First-principles data

1. alpha-SnS, (010) plane strained biaxially by +2.4%: DFT-r2SCAN V/N 26 A^3/atom [experimental value: unstrained SnS (Pnma): volume 24.31 Å³/atom (diffraction)]
2. CaV2O6 (C2/m): vdW-DF2 V/N 15 A^3/atom
3. In₃AsS₃ (Cm): r2SCAN+D4 V/N 28 A^3/atom
4. In (I4/mmm), -1.5% biaxial strain in the (100) plane: r2SCAN+SOC V/N 26 A^3/atom [experimental value: unstrained In (I4/mmm): volume 25.49 Å³/atom (diffraction)]
5. AgIrS₂ (R-3m): MS-B86bl V/N 20 A^3/atom
6. SrAl₂Y (Fm-3m): rMS-RPBEl V/N 27 A^3/atom
7. LiAgGeO3 (P212121): DFT-HSE06 V/N 13 A^3/atom
8. NiMgZn₅ (P4/mmm): DFT-r2SCAN V/N 15 A^3/atom
9. ordered Sn₀.₅Si₀.₅O₂ (P-42₁m): revTPSS V/N 10 A^3/atom
10. HfPdCuIn (F-43m), (110) plane strained biaxially by +4.5%: HSE03 V/N 18 A^3/atom
11. NiYScSiO₆ (R3): DFT-r2SCAN V/N 10 A^3/atom
12. MoNb2CN2 (I4/mmm): DFT-HSE06 V/N 11 A^3/atom
13. Ni₂Ge (P6₃/mmc), (0001) plane strained biaxially by +2%: PET-OMat-S (machine-learned potential) V/N 12 A^3/atom
14. ordered Sn₀.₅Ge₀.₅O₂ (I-4m2), pressure: 20 GPa: rigid-ion Morse (force field) V/N 11 A^3/atom
15. Sr₂CuZn (Amm2): DFT-PBEsol V/N 29 A^3/atom
16. ordered Mg₀.₅Hg₀.₅Te (P-4m2): PET-OMAD-S (machine-learned potential) V/N 34 A^3/atom